With r²SCAN, we obtain for ordered HgS<sub>0.5</sub>Se<sub>0.5</sub> (space group P3m1, #156) (remark: without LO-TO splitting) a highest phonon wavenumber at q = 0 (without LO–TO splitting) of 240 1/cm.
With MACE-MPA-0 (machine-learned potential), we obtain for Sn<sub>4</sub>Cu<sub>2</sub>AuCo (space group P2/m, #10) (remark: without LO-TO splitting) a highest phonon wavenumber at q = 0 (without LO–TO splitting) of 209 1/cm.
With GGA-PBEsol, we obtain for B1 RbH (remark: without LO-TO splitting) a highest phonon wavenumber at q = 0 (without LO–TO splitting) of 434 1/cm.
As measured, SiS2 (bulk chain structure of edge-sharing tetrahedra, Ibam) has a highest zone-centre phonon of 630 cm⁻¹ (Raman). Calculations on tetragonal SiS<sub>2</sub> (space group I-42d, #122) with LDA (remark: without LO-TO splitting) yield a highest phonon wavenumber at q = 0 (without LO–TO splitting) of 546 1/cm.
With PET-MAD-S 1.6 (machine-learned potential), we obtain for SiZr<sub>5</sub>N<sub>6</sub> (space group C2/m, #12) (remark: without LO-TO splitting) a highest phonon wavenumber at q = 0 (without LO–TO splitting) of 595 1/cm.
Calculations on HfSeS (space group P-3m1, #164) (+3% isotropic strain within the (0001) plane) with PBE+D3(BJ) (remark: without LO-TO splitting) yield a highest phonon wavenumber at q = 0 (without LO–TO splitting) of 303 1/cm.
Calculations on Al<sub>2</sub>Ga<sub>3</sub>InP<sub>6</sub> (space group P3m1, #156) with MACE-MPA-0 (machine-learned potential) (remark: without LO-TO splitting) yield a highest phonon wavenumber at q = 0 (without LO–TO splitting) of 432 1/cm.
With PET-OMat-S (machine-learned potential), we obtain for Ti<sub>2</sub>NBr (space group P-6m2, #187) ((0001) in-plane biaxial strain of +2%, no out-of-plane cell relaxation) (remark: without LO-TO splitting) a highest phonon wavenumber at q = 0 (without LO–TO splitting) of 403 1/cm.
With GGA-PBEsol, we obtain for PbLi<sub>4</sub>Se<sub>2</sub>I<sub>2</sub> (space group P4/mmm, #123) (remark: without LO-TO splitting) a highest phonon wavenumber at q = 0 (without LO–TO splitting) of 434 1/cm.
With EAM (force field), we obtain for W<sub>7</sub>Ta (space group Cmmm, #65) (remark: without LO-TO splitting) a highest phonon wavenumber at q = 0 (without LO–TO splitting) of 233 1/cm.
Calculations on ordered Na<sub>0.5</sub>Li<sub>0.5</sub>FeO<sub>2</sub> (space group P2/m, #10) with MACE-MPA-0 (machine-learned potential) (remark: without LO-TO splitting) yield a highest phonon wavenumber at q = 0 (without LO–TO splitting) of 532 1/cm.
Calculations on Ga<sub>4</sub>Ni<sub>3</sub> (space group C2/m, #12) with PET-OMat-S (machine-learned potential) (remark: without LO-TO splitting) yield a highest phonon wavenumber at q = 0 (without LO–TO splitting) of 272 1/cm.